Calculated properties

Task: estimate the MACE-MPA-0 (machine-learned potential) result for ZrWMo2N4 [No. 10] (at 1.5 GPa).
Answer: atomic volume 10.6 A^3/atom

Q: What does revPBE give for HfZrAs4 [No. 31] (-1.5% (100) biaxial strain)?
A: The atomic volume is 19.5 A^3/atom.

Q: What does PBE give for tetragonal perovskite strontium hafnate?
A: The atomic volume is 14.0 A^3/atom.

Q: What does SevenNet-0 (machine-learned potential) give for MgZnO2 [No. 156] (-1.5% (0001) biaxial strain)?
A: The atomic volume is 12.1 A^3/atom.

Q: What does PBEsol give for AuAg2CuIn12 [No. 25] (at 0.5 GPa)?
A: The atomic volume is 23.6 A^3/atom.

Task: estimate the PET-OMAD-S (machine-learned potential) result for AgCuAu2Sn2 [No. 71] (+2% (010) biaxial strain).
Answer: atomic volume 19.0 A^3/atom

Q: What does PET-MAD-S 1.6 (machine-learned potential) give for PdPt5Ge3 [No. 38] (at 12 GPa)?
A: The atomic volume is 14.6 A^3/atom.

Q: What does PBEsol give for Mg2Ni3P [R-3m] (+0.5% uniaxial strain along [0001])?
A: The atomic volume is 12.6 A^3/atom.

Task: estimate the PBE result for InGaY2N4 [No. 111].
Answer: atomic volume 16.0 A^3/atom

Task: estimate the rigid-ion Morse (force field) result for GeSi2O6 [No. 5] (+2.4% uniaxial strain parallel to [001]).
Answer: atomic volume 14.0 A^3/atom

Q: What does non-SCC DFTB+LJ (tight binding) give for SiC7 [No. 215] (-1% (001) biaxial strain)?
A: The atomic volume is 7.2 A^3/atom.

Q: What does PBE give for tungsten disilicide (WSi2) [No. 191]?
A: The atomic volume is 14.1 A^3/atom.
Experimentally, WSi2 (I4/mmm) has a volume of 13.48 Å³/atom (diffraction).

Q: What does PBE+D3(BJ) give for WMoS4 [No. 6]?
A: The atomic volume is 17.3 A^3/atom.

Q: What does PET-OMat-S (machine-learned potential) give for BaMg14Ga [Amm2]?
A: The atomic volume is 24.7 A^3/atom.

Task: estimate the PET-OMAD-S (machine-learned potential) result for strontium disilicide (SrSi2) [No. 164].
Answer: atomic volume 22.6 A^3/atom
As measured, SrSi2 (P4132) has a volume of 23.26 Å³/atom (diffraction).

Q: What does PBE give for sodium germanate (Na2GeO3) [No. 36] (+1.5% (001) biaxial strain)?
A: The atomic volume is 14.8 A^3/atom.
In experiments on unstrained Na2GeO3 (Cmc21), the volume is 13.83 Å³/atom (diffraction).

Task: estimate the PBE result for AlInN2 [No. 160] (+2% (0001) biaxial strain).
Answer: atomic volume 13.6 A^3/atom

Q: What does LDA give for GeSi2N4 [No. 160] (+2.4% (11-20) biaxial strain)?
A: The atomic volume is 9.0 A^3/atom.

Task: estimate the LDA result for SnPbSeTe [No. 123] (-1.5% uniaxial strain parallel to [001]).
Answer: atomic volume 28.5 A^3/atom

Q: What does LDA give for IrPtNiAl3 [No. 99]?
A: The atomic volume is 12.9 A^3/atom.

Task: estimate the PBE+U result for Sr5FeCr4O14 [No. 164].
Answer: atomic volume 13.7 A^3/atom

Q: What does PET-OMat-S (machine-learned potential) give for Ga3AlAs4 [Amm2] (at 2 GPa)?
A: The atomic volume is 23.0 A^3/atom.

Q: What does GFN1-xTB (tight binding) give for InGa4P5 [No. 160] (at 1.5 GPa)?
A: The atomic volume is 22.5 A^3/atom.

Task: estimate the SevenNet-l3i5 (machine-learned potential) result for TaMoIn6 [P4/mmm] (+0.5% biaxial strain in the (100) plane).
Answer: atomic volume 20.7 A^3/atom